Crystal & Space group & System & Theory & Remark & Result & lab value \\
\hline
HfSnO4 & Cmmm & - & HSE06 hybrid DFT & - & calculated largest E_g near the Fermi energy 4.095 eV; calculated energy of the lowest unoccupied state relative to the highest occupied state 4.095 eV & - \\
AgYS2 & P3m1 & neutral S-on-Ag antisite defect, 36 atoms per supercell & DFT (PBEsol) & doubtful: the moment doesn't fit the electron count, so bands are partly filled on this k-mesh & calculated largest E_g near the Fermi energy 1.797 eV; calculated energy of the lowest unoccupied state relative to the highest occupied state 0.000 eV & - \\
HgCd2MgTe4 & Amm2 & - & optB86b-vdW & - & calculated largest E_g near the Fermi energy 0.333 eV; calculated energy of the lowest unoccupied state relative to the highest occupied state 0.333 eV & - \\
β-gallium(II) sulfide & P6_3/mmc & - & DD-RSH-CAM & - & calculated largest E_g near the Fermi energy 2.729 eV; calculated energy of the lowest unoccupied state relative to the highest occupied state 2.729 eV & band gap = 2.5 eV \\
skippenite (Bi2Se2Te) & - & Al substitutional on Bi, 1 out of 14 & OFR2 & - & calculated largest E_g near the Fermi energy 1.006 eV; calculated energy of the lowest unoccupied state relative to the highest occupied state 1.006 eV & undoped Bi2Se2Te (alloy, R-3m): band gap = 0.25 eV (ARPES at 10-80 K) \\
stannite Cu2HgSnSe4 & I-42m & - & r²SCAN0 & - & calculated largest E_g near the Fermi energy 1.060 eV; calculated energy of the lowest unoccupied state relative to the highest occupied state 1.060 eV & band gap = 0.17 eV (stannite, 300 K, direct) \\
InSrP & P3m1 & - & r2SCAN meta-GGA & - & calculated largest E_g near the Fermi energy 0.853 eV; calculated energy of the lowest unoccupied state relative to the highest occupied state 0.853 eV & - \\
lisiguangite (BiPtCuS3) & - & Cd substitutional on Cu, Cd doping level: 12.5% & optB88-vdW & - & calculated largest E_g near the Fermi energy 0.540 eV; calculated energy of the lowest unoccupied state relative to the highest occupied state 0.000 eV & - \\
ZnBe3Te4 & P-43m & B substitutional on Be, B doping level: 16.7% & PBEsol+SOC & - & calculated largest E_g near the Fermi energy 0.306 eV; calculated energy of the lowest unoccupied state relative to the highest occupied state 0.000 eV & - \\
MnSr2Te2F2 & P-4m2 & - & HSE06 hybrid DFT & - & calculated largest E_g near the Fermi energy 2.605 eV; calculated energy of the lowest unoccupied state relative to the highest occupied state 2.605 eV; largest atomic spin magnetic moment 4.530 μB & - \\
SrB2MnO6 & R-3 & neutral interstitial Mn, 40 atoms per supercell & DSH & doubtful & calculated largest E_g near the Fermi energy 2.967 eV & - \\
Cd8SSeTe6 & R3m & neutral Te vacancy (site 3 of 6), 48 atoms per supercell & HSE06 hybrid DFT & - & calculated largest E_g near the Fermi energy 1.155 eV; calculated energy of the lowest unoccupied state relative to the highest occupied state 1.155 eV & - \\
VY2PO8 & I-4m2 & F substitutional on O (next to 1 P), 1 out of 24 & DFT (PBEsol) & - & calculated largest E_g near the Fermi energy 3.109 eV; calculated energy of the lowest unoccupied state relative to the highest occupied state 0.000 eV & - \\
Zn8AgSe9 & P1 & close pair & DFT-LDA & - & calculated largest E_g near the Fermi energy 0.771 eV; calculated energy of the lowest unoccupied state relative to the highest occupied state 0.000 eV & - \\
AlIn3As2Sb2 & Amm2 & neutral F interstitial defect, 32 atoms per supercell & r²SCAN+D3(BJ)-ATM & - & calculated largest E_g near the Fermi energy 0.353 eV; calculated energy of the lowest unoccupied state relative to the highest occupied state 0.000 eV & - \\
MgO2 & Pa-3 & - & r²SCAN+D3(BJ) & - & calculated largest E_g near the Fermi energy 4.734 eV; calculated energy of the lowest unoccupied state relative to the highest occupied state 4.734 eV & MgO2 (Pa-3): optical gap = 4.41 eV (nanostructure, UV-Vis absorption) \\
Cd3Mg2S3Te2 & Cm & Bi substitutional on S (site 2 of 3), 1 out of 9 & HSE06 hybrid DFT & - & calculated largest E_g near the Fermi energy 1.121 eV; calculated energy of the lowest unoccupied state relative to the highest occupied state 0.000 eV & - \\
Hg2Cd5S6Se & Imm2 & neutral Cd vacancy (site 3 of 5), 28 atoms per supercell & HSE06 hybrid DFT & doubtful: the moment doesn't fit the electron count, so bands are partly filled on this k-mesh & calculated largest E_g near the Fermi energy 0.638 eV; calculated energy of the lowest unoccupied state relative to the highest occupied state 0.000 eV; M_tot per cell 1.25 μB; largest atomic spin magnetic moment 0.325 μB & - \\
HgMgS2 & Pmc2_1 & - & HSE06 hybrid DFT & - & calculated largest E_g near the Fermi energy 2.209 eV; calculated energy of the lowest unoccupied state relative to the highest occupied state 2.209 eV & - \\
Ga3InAs2Sb2 & Cmm2 & neutral In-on-Ga antisite defect (site 2 of 2), 32 atoms per supercell & HSE06 hybrid DFT & - & calculated largest E_g near the Fermi energy 0.360 eV; calculated energy of the lowest unoccupied state relative to the highest occupied state 0.360 eV & - \\
Al5AsSb4 & I-4 & P substitutional on Sb, 1 out of 16 & DD-r²SCANH & - & calculated largest E_g near the Fermi energy 1.906 eV; calculated energy of the lowest unoccupied state relative to the highest occupied state 1.906 eV & - \\
V5O12 & P1 & Ti substitutional on vanadium (site 5 of 5), Ti doping level: 10% & HSE06 hybrid DFT & doubtful: the cell isn't fully relaxed & calculated largest E_g near the Fermi energy 2.548 eV; calculated energy of the lowest unoccupied state relative to the highest occupied state 2.548 eV; M_tot per cell 1 μB; largest atomic spin magnetic moment 0.749 μB & - \\
potassium difluorophosphate & Pnma & neutral P vacancy, 24 atoms per supercell & DD-r²SCANH & - & calculated largest E_g near the Fermi energy 8.270 eV; calculated energy of the lowest unoccupied state relative to the highest occupied state 8.270 eV; M_tot per cell 3 μB; largest atomic spin magnetic moment 0.714 μB & - \\
ilmenite-type ZnSnO3 & R-3 & Fe substituting for Sn, 1 in 8 & HSE06 hybrid DFT & - & calculated largest E_g near the Fermi energy 2.201 eV; calculated energy of the lowest unoccupied state relative to the highest occupied state 0.000 eV; M_tot per cell 4 μB; largest atomic spin magnetic moment 3.717 μB & undoped ZnSnO3 (R-3): optical gap = 3.7 eV (at an unstated temperature, by optical absorption) \\